Calculations on monoclinic Pd3InSi4 [Pm] with r²SCAN yield a magnetic moment of 0.00 μB/atom.

Calculations on orthorhombic KTlBr4 [P2_12_12_1] with r2SCAN+rVV10 yield a magnetic moment of 0.00 μB/atom.

With r²SCAN, we obtain for TiMo2Be2C4 [R-3m] a magnetic moment of 0.00 μB/atom.

With r2SCAN+U, we obtain for monoclinic Cu2MnSnO4 [C2/m] a magnetic moment of 0.00 μB/atom.

Calculations on orthorhombic Ta2VN5 [Cmcm] with r²SCAN yield a magnetic moment of 0.00 μB/atom.

Calculations on rhombohedral SrSnTc2O6 [R3] with HSE06 yield a magnetic moment of 0.00 μB/atom.

Calculations on orthorhombic BaCr2RuO6 [Ama2] with r2SCAN+U yield a magnetic moment of 0.40 μB/atom.

With r²SCAN, we obtain for Al6Ge [Amm2] a magnetic moment of 0.00 μB/atom.

With r²SCAN, we obtain for Y6B [Cmcm] a magnetic moment of 0.00 μB/atom.

Calculations on monoclinic LuFe2O4 [P2/m] with r2SCAN+U yield a magnetic moment of 0.00 μB/atom. Measurements on LuFe2O4 (R-3m) find a net moment of 0.414 μB/atom (a saturated moment, from the magnetisation).

Calculations on In11C20F17 [P1] with r2SCAN+rVV10 yield a magnetic moment of 0.00 μB/atom.

Calculations on rhombohedral HfMo4C5 [R-3m] with r²SCAN yield a magnetic moment of 0.00 μB/atom.